Simulation summary

## Ti<sub>2</sub>Zn<sub>5</sub>Rh in #139
LAK results
remark: doubtful: it includes the strain energy of another functional's geometry
energy of formation: -0.23 eV/atom

## Ta<sub>5</sub>Ge<sub>3</sub> in #69, In<sub>Ge</sub> defect (9-fold site), sublattice concentration 1/12
PBEsol results
remark: doubtful: it includes the strain energy of another functional's geometry
substitution energy: 2.25 eV

## ordered W<sub>0.8</sub>Mo<sub>0.2</sub>S<sub>2</sub> in #8, two-dimensional structure, 2 layers thick
vdW-DF2 results
remark: doubtful
ionization energy: 5.62 eV

## ordered Si<sub>1.5</sub>Ge<sub>0.5</sub>C in #119
MACE-MPA-0 (machine-learned potential) results
remark: doubtful: it relaxed to a cell whose proportions differ from the given one's by over 8%
volume: 13.3 Å³/atom

## PtNi<sub>5</sub> in #12
MEAM (force field) results
bulk modulus: 201 GPa

## InAlZnO<sub>4</sub> in #160, Ge<sub>Al</sub> defect, sublattice concentration 1/4
PBE results
lattice constant a: 3.328 Å
lattice constant c: 26.05 Å
mean distance from the doped site to its 5 nearest neighbours: 1.922 Å
change in volume per atom: 2.415 %

## cubic lutetium dihydride, neutral V<sub>Lu</sub> defect, 24 atoms per supercell
PBE results
density of states within about 0.4 eV of the Fermi level: 0.182 states/eV per atom

## actinium dihydride in #225, (111) surface plane, 16.9 Å thick film
PBEsol results
work function: 2.45 eV

## Ta3NbC4 in Pm-3m, Hf substituting for Nb, 1 in 4
PBE results
substitution energy: -0.80 eV

## ordered In<sub>0.5</sub>Ga<sub>0.25</sub>Al<sub>0.25</sub>N in #156, (11-20) surface plane, 8.4 Å thick film
TPSS results
ionization energy: 5.27 eV

## Mg3ZnSnSiO8 in R3m
PBEsol results
shear modulus (Hill average): 70.64 GPa
Young's modulus (Hill average): 185.0 GPa
highest zone-centre vibration of the computed cell: 770.4 cm⁻¹
energy of mixing from Mg4SnSiO8 and Zn4SnSiO8 in the F-43m structure: -3.824 meV/atom
Poisson's ratio (Hill average): 0.309
longitudinal speed of sound in a polycrystal: 7.396 km/s

## zircon-type scandium phosphate in #141, (110) surface plane, 4.7 Å thick film
PBEsol results
surface energy: 0.87 J/m2

## NaInS<sub>2</sub> in #166, (11-20) surface plane, 7.6 Å thick film
PBE results
calculated band gap: 2.29 eV
lab value: bulk NaInS2 (R-3m): band gap = 2.3 eV

## Ga<sub>3</sub>Al<sub>2</sub>InN<sub>6</sub> in #157
r2SCAN results
energy of formation: -0.88 eV/atom

## zirconium nitride in #139, C<sub>N</sub> defect, 6.25% C-doped, under -0.75% (001) epitaxial strain
PBEsol results
density of states within about 0.4 eV of the Fermi level: 0.315 states/eV per atom

## ordered Hf<sub>0.25</sub>Zr<sub>0.75</sub>AlN<sub>2</sub> in #164
PBE results
density: 6.601 g/cm³
mean distance to the nearest neighbour: 2.138 Å
lattice constant a: 6.025 Å
lattice constant c: 5.379 Å
mean distance from Zr to its 6 nearest neighbours: 2.316 Å
mean distance from Hf to its 6 nearest neighbours: 2.285 Å

## Pd<sub>7</sub>PtGe<sub>4</sub>Si<sub>4</sub> in #6
PBEsol results
remark: doubtful: the k-mesh, or the interpolation on it, may be too coarse
lattice constant a: 5.664 Å
lattice constant b: 3.500 Å
lattice constant c: 12.30 Å

## HfZrSnSe<sub>6</sub>, two-dimensional structure
PBEsol results
electron affinity: 5.34 eV

## Ta4Fe4Bi3Sb in P-43m
LDA results
remark: doubtful: it includes the strain energy of another functional's geometry
energy of mixing from TaFeSb and TaFeBi in the F-43m structure: 3.713 meV/atom

## Li<sub>3</sub>Cl<sub>2</sub>I in #139, (100) surface plane, 7.8 Å thick film
HSE06 results
calculated band gap: 4.21 eV

## V<sub>3</sub>CN<sub>2</sub> in #164
PBE results
lattice constant a: 2.916 Å
lattice constant c: 7.202 Å
density: 6.039 g/cm³
mean distance to the nearest neighbour: 2.053 Å
shortest distance between two atoms: 2.043 Å

## SrCa<sub>2</sub>F<sub>6</sub> in #139
PBE+D3(BJ) results
remark: doubtful
hole mass (harmonic mean over directions): 2.091 m_e

## CoPd in #164, (10-10) surface plane, 9.1 Å thick film
vdW-DF2 results
density of states within about 0.2 eV of the Fermi level: 0.985 states/eV per atom
spin polarisation near the Fermi level: -66.36 %
largest spin moment on one atom: 1.891 μB

## ScHgGaO<sub>4</sub> in #160, (11-20) surface plane, 8.3 Å thick film
HSE06 results
calculated band gap: 2.88 eV

## L12 Pd<sub>3</sub>Fe in #221, (111) surface plane, 8.8 Å thick film
r2SCAN results
density of states within about 0.2 eV of the Fermi level: 0.608 states/eV per atom
spin polarisation near the Fermi level: -51.32 %
largest spin moment on one atom: 3.492 μB

## GeSiN2O in P21, (001) surface, 9.6 Å film
PBEsol results
surface energy: 1.58 J/m2

## 3R-WS2 in R3m, sheet, 2 layers
PBE results
remark: doubtful
ionization energy: 5.21 eV
lab value: WS2 (R3m): ionisation energy = 5.74 eV (film, 1 layer)

## ζ-niobium pentoxide, P<sub>O</sub> defect (next to 1 Nb), sublattice concentration 1/20
PBEsol results
calculated widest gap near the Fermi level: 1.006 eV
calculated gap between filled and empty levels: 0.000 eV
lab value: Nb2O5 (phase not stated): band gap = 3.4 eV (n-type)

## ordered Ge<sub>0.25</sub>Si<sub>0.75</sub> in #10, Al<sub>Si</sub> defect (next to 4 Si), sublattice concentration 1/24
GFN1-xTB (tight binding) results
calculated gap between filled and empty levels: 0.000 eV

## Ga<sub>3</sub>PAsSb in #8
PBE0@PBE results
calculated smallest direct gap: 1.423 eV

## ordered Sc<sub>0.5</sub>Al<sub>0.5</sub>BN<sub>2</sub> in #6
PET-MAD-S 1.6+D3(BJ) (machine-learned potential) results
volume: 8.5 Å³/atom

## GeSi<sub>2</sub> in #12, neutral V<sub>Ge</sub> defect, 36 atoms per supercell
PBEsol results
net spin moment of the cell: 0.067 μB
largest spin moment on one atom: 0.007 μB